DFT results

Within DFT (r2SCAN), a neutral N vacancy in Zr2Re7N14 (C2221) is found to have a change in net magnetic moment per vacancy of 0.89 μ_B.
Mg2TeS (101) (No. 122) was studied in DFT (r2SCAN), where its E_surf equals 0.61 J/m2.
The (010) surface of CuSi2P3 (Cc) was studied in DFT (r2SCAN), where its E_surf equals 0.92 J/m2.
Tm2GaSiSe4 (No. 164) was studied in DFT (r2SCAN), where its G equals 14 GPa and its modulus of elasticity in tension equals 35 GPa.
Na2CN2 (C2/m) was studied in DFT (r2SCAN), where its mass density equals 2.24 g/cc, its energy relative to competing phases equals -161 meV per atom and its cohesive energy per atom equals 4.45 eV atom⁻¹.
KCaF3 (Pnma) was studied in a hybrid's calculation of manganese's light (HSE06 ΔSCF on r2SCAN+U's structure, scaled to measurement), where its emission energy Eem of Mn²⁺ equals 2.22 eV.
Within DFT (PBEsol), Ti36SnSi17N18 (No. 187) is found to have a volume of 12.1 Å^3/atom.
Within r2SCAN+rVV10, Cr3Nb5Se20 (No. 6) is found to have a calculated bandgap energy of 0.00 eV.
AgCu5Pt6O12 (P2/m) was studied in DFT (r2SCAN), where its site magnetic moment (max.) equals 0.58 μ_B, its saturation magnetic polarisation Js equals 0.00 T and its abs((N_↑ − N_↓)/(N_↑ + N_↓)) at EF equals 0.00 %.
Li4CaMg2Si2N6 (No. 2) was studied in PBEsol ΔSCF, scaled to measurement, where its estimated E_abs (Ce³⁺, lowest 4f→5d) equals 1.95 eV.
As measured, MgMoO4 (C2/m) has an optical gap of 4.97 eV (the energy at which the edge's Urbach tails converge, from 100 to 500 K, by optical absorption, on a single crystal). Within r2SCANh, beta-MgMoO4 (C2/m) is found to have a calculated min. direct gap of 5.08 eV, a mass density of 3.84 g/cc and an energy relative to competing phases of -45 meV per atom.
Within r2SCAN+rVV10, the (201) surface of La4YON4 (Cm) is found to have an E_surf of 1.14 J/m2.
Sr3(BO3)2 (0001) (No. 167) was studied in DFT (r2SCAN), where its VBM depth below vacuum equals 4.74 eV.
La2SnSb2Te3 (P4/nmm) was studied in DFT (PBEsol), where its G equals 29 GPa and its modulus of elasticity in tension equals 74 GPa.
Within r2SCAN (on a learned potential's structures, which DFT didn't relax again where its forces were small, with any size correction from that potential's own relaxations), SnSi2O6 (No. 15) is found to have a diffusion barrier of interstitial copper along the most favourable path of 0.77 eV.
ZrTiC (No. 216) was studied in DFT (r2SCAN), where its bulk modulus B equals 134 GPa.